{"formula": "Pt5IrO8", "sg": "P-4m2", "xc": "DFT-r2SCAN", "average volume per atom [Å³ per atom]": 12}
{"formula": "LiSrSb", "sg": "No. 62", "xc": "DFT-r2SCAN", "average volume per atom [Å³ per atom]": 28, "measured": "volume = 27.29 Å³/atom (diffraction)"}
{"formula": "magnesium metaborate (MgB2O4)", "sg": "No. 5", "xc": "PBE0", "average volume per atom [Å³ per atom]": 10}
{"formula": "SrCrO4", "sg": "I41/a", "xc": "DFT-r2SCAN", "average volume per atom [Å³ per atom]": 14, "measured": "SrCrO4 (P21/c): volume = 14.26 Å³/atom (diffraction)"}
{"formula": "SrRh2Ge2", "sg": "No. 139", "xc": "DFT-r2SCAN", "average volume per atom [Å³ per atom]": 19}
{"formula": "MnFe2P", "sg": "I-4", "xc": "DFT-PBE", "average volume per atom [Å³ per atom]": 11}
{"formula": "ordered Cs0.5Na2.5As", "sg": "No. 71", "xc": "r2SCAN+rVV10", "average volume per atom [Å³ per atom]": 33}
{"formula": "Bi2InTe3Cl3", "sg": "No. 146", "xc": "r2SCAN+rVV10", "average volume per atom [Å³ per atom]": 32}
{"formula": "V2OI2", "sg": "I4/mmm", "xc": "r2SCAN+rVV10", "average volume per atom [Å³ per atom]": 23}
{"formula": "V3CrAl2C2", "sg": "No. 156", "xc": "DFT-r2SCAN", "average volume per atom [Å³ per atom]": 12}
{"formula": "Th7Hg3", "sg": "No. 186", "xc": "DFT (LDA)", "average volume per atom [Å³ per atom]": 29}
{"formula": "titanium monosulfide (TiS)", "sg": "No. 166", "xc": "DFT-PBE", "average volume per atom [Å³ per atom]": 15, "measured": "volume = 14.86 Å³/atom (diffraction)"}
{"formula": "Cs4NiO5", "sg": "No. 2", "xc": "r2SCAN+U", "average volume per atom [Å³ per atom]": 24}
{"formula": "LiGdSiTe4", "sg": "No. 62", "xc": "DFT-r2SCAN", "average volume per atom [Å³ per atom]": 33}
{"formula": "rubidium niobate (RbNbO3)", "sg": "No. 99", "xc": "r2SCAN+rVV10", "average volume per atom [Å³ per atom]": 14, "measured": "RbNbO3 (P-1): volume = 17.24 Å³/atom (diffraction)"}
{"formula": "OsPTe", "sg": "No. 14", "case": "NSP calculation", "xc": "DFT-PBE", "average volume per atom [Å³ per atom]": 19}
{"formula": "RbAuBr4", "sg": "C2/c", "xc": "r2SCAN+rVV10", "average volume per atom [Å³ per atom]": 33, "measured": "RbAuBr4 (P21/c): volume = 33.87 Å³/atom (diffraction)"}
{"formula": "CoFe3O6", "sg": "No. 8", "xc": "r2SCAN+U", "average volume per atom [Å³ per atom]": 11}
{"formula": "Li3Lu3Te2O12", "sg": "R3", "xc": "DFT-HSE06", "average volume per atom [Å³ per atom]": 12}
{"formula": "VClF2", "sg": "C2/c", "xc": "r2SCAN+U", "average volume per atom [Å³ per atom]": 17}
{"formula": "Zr4FeNi", "sg": "No. 97", "xc": "DFT-r2SCAN", "average volume per atom [Å³ per atom]": 19}
{"formula": "Be2BPS6", "sg": "No. 5", "xc": "HSEsol", "average volume per atom [Å³ per atom]": 16}
{"formula": "MgTa2C3", "sg": "Immm", "xc": "DFT-r2SCAN", "average volume per atom [Å³ per atom]": 11}
{"formula": "BeV4O5", "sg": "No. 8", "xc": "DFT-r2SCAN", "average volume per atom [Å³ per atom]": 9}
{"formula": "ReOsAl2", "sg": "No. 129", "xc": "DFT-r2SCAN", "average volume per atom [Å³ per atom]": 14}
{"formula": "AcCuCl4", "sg": "I41/a", "xc": "r2SCAN+rVV10", "average volume per atom [Å³ per atom]": 25}
{"formula": "CdReF6", "sg": "No. 148", "xc": "DFT-r2SCAN", "average volume per atom [Å³ per atom]": 15}
{"formula": "InHf2NbO8", "sg": "No. 1", "xc": "DFT-r2SCAN", "average volume per atom [Å³ per atom]": 12}
{"formula": "Rb2Cu2TiS4", "sg": "No. 132", "xc": "DFT-r2SCAN", "average volume per atom [Å³ per atom]": 23, "measured": "volume = 22.95 Å³/atom (153 K, diffraction)"}
{"formula": "scandia (Sc2O3)", "sg": "No. 12", "xc": "DFT-PBE", "average volume per atom [Å³ per atom]": 13, "measured": "Sc2O3 (Ia-3): volume = 11.92 Å³/atom (diffraction)"}
{"formula": "Ra2PtI2", "sg": "No. 62", "xc": "r2SCAN+rVV10", "average volume per atom [Å³ per atom]": 41}
{"formula": "LiCuZr2S4", "sg": "No. 12", "xc": "DFT-r2SCAN", "average volume per atom [Å³ per atom]": 17}